When Ni2AuAg (Fm-3m) is calculated with BEEF-vdW, the volume is 14.7 Å³/atom. When rhombohedral Zr2Ti2C3 (R-3m) is calculated with DFT (PBEsol), the volume is 13.0 Å³/atom. We ran optB88-vdW on hexagonal PbO (P63/mmc) and found that its volume is 18.5 Å³/atom. Experimentally, PbO (P4/nmm) has a volume of 19.64 Å³/atom (2 K, diffraction). When tetragonal AgCuAl2Se4 (I-4) is calculated with HSE06 hybrid DFT, the volume is 23.3 Å³/atom. We ran r2SCAN meta-GGA on Ba2InAlO5 (Imma) and found that its volume is 15.3 Å³/atom. As measured, Ba2InAlO5 (P63/mmc) has a volume of 15.78 Å³/atom (diffraction). When orthorhombic Ba2PdO4 (Cmmm) is calculated with DFT-LDA, the volume is 18.4 Å³/atom. When GeO2 (P21/c) is calculated with PET-OMat-S+D3(BJ) (machine-learned potential), the volume is 14.8 Å³/atom. Experiment gives GeO2 (P42/mnm) a volume of 9.26 Å³/atom (diffraction). We ran PET-OMat-S+D3(BJ) (machine-learned potential) on rhombohedral Sb2Se2Te (R-3m) and found that its volume is 28.2 Å³/atom. Experimentally, Sb2Se2Te (R3m) has a volume of 28.79 Å³/atom (diffraction). When Ba2SrAu3O6 (C2/m) is calculated with HSE03, the volume is 22.2 Å³/atom. When BaSn2 (Pnma) is calculated with HSE06 hybrid DFT, the volume is 37.0 Å³/atom. When BaSn2 (P-3m1) is measured, the volume is 34.65 Å³/atom (293 K, diffraction). We ran HSE06 hybrid DFT on Au4Mg3In5 (P-43m) and found that its volume is 22.8 Å³/atom. We ran MACE-MPA-0 (machine-learned potential) on La2TiNbGe2 (P-4m2) (+1% biaxial strain in the (001) plane) and found that its volume is 23.4 Å³/atom.